| Crystal | Symmetry | Case | lab value | Theory | Result |
|---|---|---|---|---|---|
| Sn2Cu3Sb | P63/mmc, No. 194 | - | - | DFT-r2SCAN | room-temperature resistivity 10.2 μΩ·cm |
| BaSnGeSbAs | Pmm2 | - | - | DFT-HSE06 | calculated VBM–CBM gap 0.19 eV |
| TaV3O20P4 | P4, No. 75 | - | - | r2SCAN+U | density ρ 4.07 g/cm^3; energy relative to competing phases 14 meV per atom |
| Tl2HgS4 | I-42m | - | - | r2SCAN+rVV10 | formation energy -0.19 eV/atom |
| Ta2WRu | Fm-3m | (111) surface | - | DFT-r2SCAN | surface energy per unit area 3.40 J m⁻² |
| Pt2PdBa6 | P-3m1, No. 164 | - | - | r2SCAN+rVV10 | density ρ 5.48 g/cm^3; energy relative to competing phases 3 meV per atom; cohesive energy of the solid 3.92 eV/atom; density of states at the Fermi level 0.43 per eV per atom |
| Cs2SnTe3 | P-1 | temperature: 300 | - | Boltzmann equation in PET-MAD, on a structure that the potential relaxed and DFT didn't | off-diagonal fraction κOD/κL at 300 K (phonon Boltzmann transport, MLFF) 31.88 %; relative contribution of four-phonon processes to the scattering of heat-carrying modes at 300 K, from the Boltzmann transport equation with a machine-learned potential 15.3 %; phonon mean-free-path at a normalised accumulated thermal conductivity of 0.5 at 300 K (Peierls–Boltzmann equation, ML interatomic potential) 5.2 nm; phonon thermal conductivity along a at 300 K from the BTE with MLIP force constants 0.34 W/m·K; lattice contribution to the thermal conductivity along b at 300 K (Boltzmann transport, ML interatomic potential) 0.25 W/m·K; phonon thermal conductivity along the c axis at 300 K from the BTE with an ML potential 0.27 W/m·K |
| Be4PtMg | F-43m, No. 216 | - | - | DFT-HSE06 | calculated VBM–CBM gap 0.56 eV |
| VTiMgN3 | P63mc, No. 186 | - | - | DFT-r2SCAN | density ρ 4.96 g/cm^3; energy relative to competing phases 34 meV per atom; cohesive energy of the solid 5.70 eV/atom; density of states at the Fermi level 0.03 per eV per atom |
| ZrYONS | P3m1, No. 156 | - | - | DFT-r2SCAN | magnetic moment per atom 0.00 μB per atom |
| B-divanadium pentoxide | C2/c, No. 15 | temperature: 300 | V2O5 (Pmmn): thermal conductivity = 4.4 W/(m K) (298 K) | Boltzmann equation in r2SCAN+U | κl,avg at T = 300 K from r²SCAN+U 6.90 W/m·K; lattice thermal conductivity along the least conductive direction at 300 K (BTE, r2SCAN+U) 5.11 W/m·K; κ_lat anisotropy ratio (max/min) at 300 K from BTE calculations using r2SCAN with a Hubbard U correction 1.78; mean fractional phonon linewidth ⟨Γ/ω⟩ at T = 300 K from r²SCAN+U 2.3 %; coherence fraction κC/κL at 300 K (r2SCAN+U, BTE) 9.98 % |
| LaTa3O9 | Pmmm | - | LaTa3O9 (Pnma): volume = 12.11 Å³/atom (diffraction) | DFT-r2SCAN | volume per atom 14.1 Å³ per atom |
| In4CuSe6 | P1, No. 1 | temperature: 300 | - | Boltzmann equation in the hybrid HSE06 | direction-averaged lattice thermal conductivity κ_lat at 300 K from the HSE06 phonon BTE 0.69 W/m·K; lowest directional lattice thermal conductivity at 300 K from the Boltzmann transport equation with HSE06 0.55 W/m·K; ratio of largest to smallest principal lattice thermal conductivity at 300 K from the phonon Boltzmann equation at the HSE06 level 1.43; avg. phonon linewidth/frequency (300 K, BTE, HSE06) 3.46 %; proportion of lattice thermal conductivity due to interband phonon tunnelling at 300 K (Boltzmann transport, HSE06) 19.66 % |
| Ga3CsSe5 | P21/c, No. 14 | - | - | an independent-particle absorption spectrum (r2SCAN+rVV10, shifted to HSE06's gap) | absorption onset (α = 1 μm⁻¹) 3.28 eV; long-wavelength birefringence in the independent-particle approximation 0.076; polarization-dependent absorption edge shift 0.17 eV; independent-particle refractive index in the long-wavelength limit 2.32; IPA optical dielectric constant 5.37; calculated offset of the absorption edge above Eg 0.26 eV |
| BaYAlTiO6 | Pc | - | - | DFT-r2SCAN | G 77 GPa; Young's modulus 192 GPa |
| CuTlF6 | R-3, No. 148 | - | - | r2SCAN+U | volume per atom 12.9 Å³ per atom |